DFT results

Na5UO5 in C2/m, #12, temperature: 300 by Boltzmann equation in r2SCAN (remark: without scattering by spins) -> κl,avg at T = 300 K (r²SCAN) 2.81 W/m-K, lattice thermal conductivity along the least conductive direction at 300 K (BTE, r2SCAN) 2.44 W/m-K, r2SCAN Boltzmann-transport lattice thermal conductivity anisotropy (highest/lowest direction) at 300 K 1.37
CuAu-ordered GaAlAs2, temperature: 300 by Boltzmann equation in r2SCAN -> κl,avg at T = 300 K (r²SCAN) 43.05 W/m-K, lattice thermal conductivity along the least conductive direction at 300 K (BTE, r2SCAN) 38.75 W/m-K, r2SCAN Boltzmann-transport lattice thermal conductivity anisotropy (highest/lowest direction) at 300 K 1.17, mean phonon Γ/ω at 300 K (r2SCAN BTE) 0.33 %, r2SCAN BTE coherent share of κ_lat at 300 K 0.07 %; vs experimental value: Al0.5Ga0.5As (alloy, F-43m): thermal conductivity 11 W/(m K) (alloy)
Mg3MoO6 in R-3, #148, temperature: 300 by Boltzmann equation in r2SCAN -> κl,avg at T = 300 K (r²SCAN) 3.24 W/m-K, lattice thermal conductivity along the least conductive direction at 300 K (BTE, r2SCAN) 3.04 W/m-K, r2SCAN Boltzmann-transport lattice thermal conductivity anisotropy (highest/lowest direction) at 300 K 1.10, mean phonon Γ/ω (r2SCAN, 300 K) 4.7 %, r2SCAN BTE coherent share of κ_lat at 300 K 27.79 %
CuTaO3 in R-3c, #167, temperature: 300 by Boltzmann equation in r2SCAN -> κl,avg at T = 300 K (r²SCAN) 4.52 W/m-K, lattice thermal conductivity along the least conductive direction at 300 K (BTE, r2SCAN) 4.35 W/m-K, r2SCAN Boltzmann-transport lattice thermal conductivity anisotropy (highest/lowest direction) at 300 K 1.12, mean phonon Γ/ω at 300 K (r2SCAN BTE) 4.69 %, r2SCAN BTE coherent share of κ_lat at 300 K 13.33 %
FeIrO4 in P2/c, temperature: 300 by Boltzmann equation in r2SCAN (remark: without scattering by electrons or spins; metallic, and in good metals electrons carry most of the heat; the lattice part leaves out scattering by electrons, so may be too high) -> κl,avg at T = 300 K (r²SCAN) 13.28 W/m-K, lattice thermal conductivity along the least conductive direction at 300 K (BTE, r2SCAN) 11.35 W/m-K, r2SCAN Boltzmann-transport lattice thermal conductivity anisotropy (highest/lowest direction) at 300 K 1.50
ZnGa2GeN4 in Pmn21, temperature: 300 by Boltzmann equation in r2SCAN -> κl,avg at T = 300 K (r²SCAN) 91.87 W/m-K, lattice thermal conductivity along the least conductive direction at 300 K (BTE, r2SCAN) 89.57 W/m-K, r2SCAN Boltzmann-transport lattice thermal conductivity anisotropy (highest/lowest direction) at 300 K 1.06, mean phonon Γ/ω at 300 K (r2SCAN BTE) 0.45 %, r2SCAN BTE coherent share of κ_lat at 300 K 0.26 %
K2PbIn2O6 in Cmcm, #63, temperature: 300 by Boltzmann equation in r2SCAN -> κl,avg at T = 300 K (r²SCAN) 4.93 W/m-K, lattice thermal conductivity along the least conductive direction at 300 K (BTE, r2SCAN) 2.26 W/m-K, r2SCAN Boltzmann-transport lattice thermal conductivity anisotropy (highest/lowest direction) at 300 K 2.78, mean phonon Γ/ω at 300 K (r2SCAN BTE) 2.32 %, r2SCAN BTE coherent share of κ_lat at 300 K 6.36 %
AlVO4 in P3_121, #152, temperature: 300 by Boltzmann equation in r2SCAN -> κl,avg at T = 300 K (r²SCAN) 1.99 W/m-K, lattice thermal conductivity along the least conductive direction at 300 K (BTE, r2SCAN) 1.65 W/m-K, r2SCAN Boltzmann-transport lattice thermal conductivity anisotropy (highest/lowest direction) at 300 K 1.61, mean phonon Γ/ω (r2SCAN, 300 K) 5.1 %, r2SCAN BTE coherent share of κ_lat at 300 K 34.16 %
Sc2GeTe4 in C2/m, #12, temperature: 300 by Boltzmann equation in r2SCAN -> κl,avg at T = 300 K (r²SCAN) 0.96 W/m-K, lattice thermal conductivity along the least conductive direction at 300 K (BTE, r2SCAN) 0.68 W/m-K, r2SCAN Boltzmann-transport lattice thermal conductivity anisotropy (highest/lowest direction) at 300 K 1.87, mean phonon Γ/ω at 300 K (r2SCAN BTE) 7.32 %, r2SCAN BTE coherent share of κ_lat at 300 K 21.37 %
CuGaTe2 in P-4m2, #115, temperature: 300 by Boltzmann equation in r2SCAN -> κl,avg at T = 300 K (r²SCAN) 13.7 W/m-K, lattice thermal conductivity along the least conductive direction at 300 K (BTE, r2SCAN) 11.96 W/m-K, r2SCAN Boltzmann-transport lattice thermal conductivity anisotropy (highest/lowest direction) at 300 K 1.22, mean phonon Γ/ω at 300 K (r2SCAN BTE) 0.97 %, r2SCAN BTE coherent share of κ_lat at 300 K 0.27 %; vs experimental value: CuGaTe2 (I-42d): thermal conductivity 5.5 W/(m K) (polycrystal, 97% dense, 300 K, absolute steady-state method)
Li2GeO3 in C2/c, #15, temperature: 300 by Boltzmann equation in r2SCAN -> κl,avg at T = 300 K (r²SCAN) 6.41 W/m-K, lattice thermal conductivity along the least conductive direction at 300 K (BTE, r2SCAN) 4.53 W/m-K, r2SCAN Boltzmann-transport lattice thermal conductivity anisotropy (highest/lowest direction) at 300 K 1.70, mean phonon Γ/ω at 300 K (r2SCAN BTE) 3.19 %, r2SCAN BTE coherent share of κ_lat at 300 K 11.90 %
AgMgInSe3 in C222_1, #20, temperature: 300 by Boltzmann equation in r2SCAN -> κl,avg at T = 300 K (r²SCAN) 1.1 W/m-K, lattice thermal conductivity along the least conductive direction at 300 K (BTE, r2SCAN) 0.89 W/m-K, r2SCAN Boltzmann-transport lattice thermal conductivity anisotropy (highest/lowest direction) at 300 K 1.59, mean phonon Γ/ω at 300 K (r2SCAN BTE) 3.31 %, r2SCAN BTE coherent share of κ_lat at 300 K 9.60 %
CdZn4Te5 in I-4, #82, temperature: 300 by Boltzmann equation in r2SCAN -> κl,avg at T = 300 K (r²SCAN) 8.07 W/m-K, lattice thermal conductivity along the least conductive direction at 300 K (BTE, r2SCAN) 7.61 W/m-K, r2SCAN Boltzmann-transport lattice thermal conductivity anisotropy (highest/lowest direction) at 300 K 1.09, mean phonon Γ/ω at 300 K (r2SCAN BTE) 1.08 %, r2SCAN BTE coherent share of κ_lat at 300 K 1.41 %
BeAl2SiN4 in Pc, #7, temperature: 300 by Boltzmann equation in r2SCAN -> κl,avg at T = 300 K (r²SCAN) 116.5 W/m-K, lattice thermal conductivity along the least conductive direction at 300 K (BTE, r2SCAN) 102.35 W/m-K, r2SCAN Boltzmann-transport lattice thermal conductivity anisotropy (highest/lowest direction) at 300 K 1.24, mean phonon Γ/ω at 300 K (r2SCAN BTE) 0.22 %, r2SCAN BTE coherent share of κ_lat at 300 K 0.17 %
CuGaTeS in I2_12_12_1, #24, temperature: 300 by Boltzmann equation in r2SCAN -> κl,avg at T = 300 K (r²SCAN) 5.5 W/m-K, lattice thermal conductivity along the least conductive direction at 300 K (BTE, r2SCAN) 5.29 W/m-K, r2SCAN Boltzmann-transport lattice thermal conductivity anisotropy (highest/lowest direction) at 300 K 1.09, mean phonon Γ/ω at 300 K (r2SCAN BTE) 2.80 %, r2SCAN BTE coherent share of κ_lat at 300 K 2.02 %
La2ZrO5 in Pnma, #62, temperature: 300 by Boltzmann equation in r2SCAN -> κl,avg at T = 300 K (r²SCAN) 4.84 W/m-K, lattice thermal conductivity along the least conductive direction at 300 K (BTE, r2SCAN) 3.60 W/m-K, r2SCAN Boltzmann-transport lattice thermal conductivity anisotropy (highest/lowest direction) at 300 K 2.03, mean phonon Γ/ω at 300 K (r2SCAN BTE) 2.42 %, r2SCAN BTE coherent share of κ_lat at 300 K 9.41 %
ZnSiP2 in P-4m2, temperature: 300 by Boltzmann equation in r2SCAN -> κl,avg at T = 300 K (r²SCAN) 39.2 W/m-K, lattice thermal conductivity along the least conductive direction at 300 K (BTE, r2SCAN) 26.67 W/m-K, r2SCAN Boltzmann-transport lattice thermal conductivity anisotropy (highest/lowest direction) at 300 K 1.71, mean phonon Γ/ω at 300 K (r2SCAN BTE) 0.66 %, r2SCAN BTE coherent share of κ_lat at 300 K 0.14 %
CuGeAsS in Pca2_1, #29, temperature: 300 by Boltzmann equation in r2SCAN -> κl,avg at T = 300 K (r²SCAN) 9.15 W/m-K, lattice thermal conductivity along the least conductive direction at 300 K (BTE, r2SCAN) 9.01 W/m-K, r2SCAN Boltzmann-transport lattice thermal conductivity anisotropy (highest/lowest direction) at 300 K 1.03, mean phonon Γ/ω at 300 K (r2SCAN BTE) 1.64 %, r2SCAN BTE coherent share of κ_lat at 300 K 1.74 %
Al6C3N2 in R-3m, #166, temperature: 300 by Boltzmann equation in r2SCAN -> κl,avg at T = 300 K (r²SCAN) 24.3 W/m-K, lattice thermal conductivity along the least conductive direction at 300 K (BTE, r2SCAN) 22.20 W/m-K, r2SCAN Boltzmann-transport lattice thermal conductivity anisotropy (highest/lowest direction) at 300 K 1.15, mean phonon Γ/ω at 300 K (r2SCAN BTE) 1.26 %, r2SCAN BTE coherent share of κ_lat at 300 K 2.39 %
Mg2MnF6 in P42/mnm, temperature: 300 by Boltzmann equation in r2SCAN (remark: without scattering by spins) -> κl,avg at T = 300 K (r²SCAN) 8.79 W/m-K, lattice thermal conductivity along the least conductive direction at 300 K (BTE, r2SCAN) 8.24 W/m-K, r2SCAN Boltzmann-transport lattice thermal conductivity anisotropy (highest/lowest direction) at 300 K 1.20
Cu2MgSiSeS3 in Pmn2_1, #31, temperature: 300 by Boltzmann equation in r2SCAN -> κl,avg at T = 300 K (r²SCAN) 3.69 W/m-K, lattice thermal conductivity along the least conductive direction at 300 K (BTE, r2SCAN) 2.95 W/m-K, r2SCAN Boltzmann-transport lattice thermal conductivity anisotropy (highest/lowest direction) at 300 K 1.44, mean phonon Γ/ω at 300 K (r2SCAN BTE) 2.89 %, r2SCAN BTE coherent share of κ_lat at 300 K 4.06 %
chalcopyrite CuGaSe2 in I-42d, temperature: 300 by Boltzmann equation in r2SCAN -> κl,avg at T = 300 K (r²SCAN) 8.3 W/m-K, lattice thermal conductivity along the least conductive direction at 300 K (BTE, r2SCAN) 8.09 W/m-K, r2SCAN Boltzmann-transport lattice thermal conductivity anisotropy (highest/lowest direction) at 300 K 1.08, mean phonon Γ/ω at 300 K (r2SCAN BTE) 1.69 %, r2SCAN BTE coherent share of κ_lat at 300 K 1.62 %